* PtCu₄O₅ (space group P2/m): r2SCAN calculated VBM–CBM gap 0.38 eV
* NpSr₂Rb₃S₆ (space group C2/m): r2SCAN+rVV10 shifted to the HSE06 gap refractive index along c* at a wavelength of 589 nm 2.18, real part of the refractive index at 589 nm with the electric field 43° off the a axis 2.29, n (λ = 589 nm, E at 42° to b) 2.32
* TeSe₂ (space group R-3m): r2SCAN+rVV10 principal component of the electric field gradient at the tellurium site 1.81 ×10²¹ V/m², quadrupole asymmetry parameter for tellurium 0.00, principal component of the electric field gradient at the selenium site 2.04 ×10²¹ V/m², quadrupole asymmetry parameter for selenium 0.00
* Ba3AcInS6 (space group R-3c): r2SCAN+rVV10 ⟨q_Bader⟩(Ba) 1.49 e, ⟨q_Bader⟩(In) 1.37 e, ⟨q_Bader⟩(Ac) 2.02 e, ⟨q_Bader⟩(S) -1.31 e
* HgC₁₂N₆H₈Cl₂ (space group P-1): r2SCAN+rVV10 average volume per atom 11.5 Å3/atom [experiment: volume = 12.29 Å³/atom (298 K, diffraction)]
* Zn₄Cu₃MgLa₂ (space group P-4m2): r2SCAN (remark: metallic, and in good metals electrons carry most of the heat) ratio of bulk modulus to shear modulus 4.71, longitudinal acoustic velocity 3.74 km s⁻¹, shear-wave speed cs 1.52 km s⁻¹, average speed of sound 1.72 km s⁻¹, Debye temperature (ΘD) 192 K, κL,min 0.53 W/(m K)
* GaInZnS₄ (space group I-4): HSE06 calculated VBM–CBM gap 3.05 eV
* C16H12Br2F2S2 (space group P-1): HSE06 calculated smallest direct gap 3.96 eV, calculated electronic band gap Eg with SOC included 3.96 eV
* BaPdAuIn (space group R3m): r2SCAN enthalpy of formation -0.68 eV/atom
* C16H20S2 (space group C2221): r2SCAN+rVV10 number of electrons in occupied 2p states per C atom 3.1, occupied C 2p band centre relative to the VBM -5.83 eV, number of electrons in occupied 1s states per H atom 0.7, occupied H 1s band centre relative to the VBM -5.87 eV, number of electrons in occupied 3p states per S atom 4.1, occupied S 3p band centre relative to the VBM -3.91 eV
* Ga₂Na₂O₂SeS (space group Pm): r2SCAN ⟨q_Bader⟩(Na) 0.87 e, ⟨q_Bader⟩(Ga) 1.59 e, ⟨q_Bader⟩(O) -1.36 e, ⟨q_Bader⟩(Se) -1.05 e, ⟨q_Bader⟩(S) -1.15 e
* ScAuTe₂ (space group P2₁/c): r2SCAN+rVV10 shifted to the HSE06 gap n(0) 3.42, ion-clamped dielectric constant 11.7, 589 nm refractive index 4.41, optical anisotropy Δn in the long-wavelength limit 0.514, birefringence at 589 nm 1.088, direct-transition absorption onset at α = 1 × 10⁴ cm⁻¹ 1.28 eV